DFT results

formula & space group & case & experiment & functional & remark & result \\
\hline
trigonal SrFeO6I & P312 & V_O^{0}, calculated in a cell of 27 atoms & - & hybrid DFT (HSE06) & not the ground state; doubtful: two programs disagree under PBEsol & average outward displacement of the defect's nearest neighbors 0.096 Å; largest host-atom relaxation distance 0.344 Å \\
TaV5C4 & - & (100) film, about 12 Å thick (on the ordered crystal's own axes), with W for the outermost V & - & WC & - & average DOS within approximately ±0.2 eV of the Fermi level 0.652 states/eV per atom \\
tetragonal Co4Ga3Al & P4/mmm & (110) facet, 10.0 Å thick & - & DFT (PBEsol) & - & surface energy per unit area 1.87 J m-2 \\
orthorhombic MgY3Ir3Zn2 & Amm2 & (010) facet, 18.3 Å thick & - & hybrid DFT (HSE06) & - & vacuum work function 2.87 eV \\
W2B & I4/mcm & Al substituting for W, 1 in 16 & - & PET-OMAD-S (machine-learned potential) & - & energy of substitution 0.56 eV \\
monoclinic Mg2Cd2ZnS5 & Cm & Ga_Cd (site 1 of 2), 16.7% Ga-doped & - & DFT (r2SCAN) & - & computed largest gap near EF 2.319 eV; computed energy of the lowest unoccupied state relative to the highest occupied state 0.000 eV \\
Rb4CuSi2O7 & P-1 & neutral Rb interstitial, 28-atom cell, from the pure elements & - & MACE-MPA-0 (machine-learned potential) & - & defect formation enthalpy ΔHf 0.18 eV \\
Y2HfO5 & Cmcm & (001) surface, 16.1 Å film & - & DFT (r2SCAN) & - & surface energy per unit area 1.45 J m-2 \\
Fe4Pt4Pd2MnNi5 & P2/m & - & - & DFT (PBEsol) & - & atomic volume 12.7 Å3/atom \\
NpAs2 & P4/nmm & - & ordered moment = 1.45 μB (single crystal, for Np, ferromagnetic phase below 18 K, moments along c, neutron diffraction) & PBEsol+SOC & - & average DOS within approximately ±0.4 eV of the Fermi level 1.506 states/eV per atom; largest local spin magnetic moment μ_spin 2.459 Bohr magnetons; max. abs. orbital moment on a single atom 2.899 Bohr magnetons \\
hexagonal Mg15Mn & P-6m2 & - & - & PBEsol+DMFT & - & maximum long-time d-shell magnetic moment in the paramagnetic phase 3.248 Bohr magnetons; maximum instantaneous local moment of a d shell 3.368 Bohr magnetons \\
Ti3Ag4 & I4/mmm & neutral Ag-on-Ti antisite (next to 6 Ag and 8 Ti), 35-atom cell & - & OFR2 & - & average DOS within approximately ±0.4 eV of the Fermi level 0.696 states/eV per atom; spin polarization P close to the Fermi level 7.86 %; total magnetic moment per cell 5.109 Bohr magnetons; largest local spin magnetic moment μ_spin 0.660 Bohr magnetons \\
monoclinic Zr2TiRuN4 & P2_1/m & V_Zr^{0} (site 2 of 2), 32-atom cell, chemical potentials of the pure elements & - & optB88-vdW & doubtful: it includes the strain energy of another functional's geometry & defect formation enthalpy ΔHf 3.55 eV \\
ilmenite-type CdTiO3 & - & - & volume = 11.85 Å³/atom (diffraction) & DFT (r2SCAN) & - & atomic volume 11.9 Å3/atom \\
pucherite (BiVO4) & - & (010) facet, 5.9 Å thick & - & DFT (r2SCAN) & - & surface energy per unit area 0.32 J m-2 \\
Zr4SnC2Sb & P-6m2 & - & - & DFT (PBEsol) & - & elastic constant C33 245.7 GPa; elastic constant C44 104.4 GPa; Hill-averaged Poisson ratio 0.282; polycrystalline longitudinal sound velocity 5.640 km s⁻¹; transverse sound velocity vt of the polycrystalline aggregate 3.105 km s⁻¹; θD from the mean sound velocity 396.5 K \\
CdHg3Se2Te2 & R3m & (11-20) surface, 11.2 Å film & - & BEEF-vdW & doubtful: it includes the strain energy of another functional's geometry & surface energy per unit area 0.17 J m-2 \\
hexagonal BaSrNi2O6 & P-6m2 & - & - & hybrid DFT (HSE06) & - & heat of formation -1.73 eV atom⁻¹ \\
trigonal AuCu3Sn2Bi2 & P3m1 & - & - & EV93 & - & computed band gap Eg 0.00 eV \\
tetragonal AgBi3Te4 & I4/mmm & - & - & HISS & - & computed band gap Eg 0.00 eV \\
NbCoAl & Pnma & (010) surface, 5.8 Å film & - & MS0 & - & average DOS within approximately ±0.2 eV of the Fermi level 0.757 states/eV per atom \\
monoclinic CaGe2O5 & - & Cu_Ca, 1 in every 4 substituted & - & hybrid DFT (HSE06) & doubtful & computed largest gap near EF 3.525 eV \\
trigonal HfZr3P4 & P3m1 & P_i^{0}, 32-atom cell, chemical potentials of the pure elements & - & DFT (PBEsol) & - & defect formation enthalpy ΔHf 2.69 eV \\
rhombohedral PtNiF2 & R-3m & - & - & mBEEF & - & average DOS within approximately ±0.2 eV of the Fermi level 0.525 states/eV per atom; average Fermi velocity 3.922 10⁵ m/s; spin polarization P close to the Fermi level -0.07 %; largest local spin magnetic moment μ_spin 1.712 Bohr magnetons \\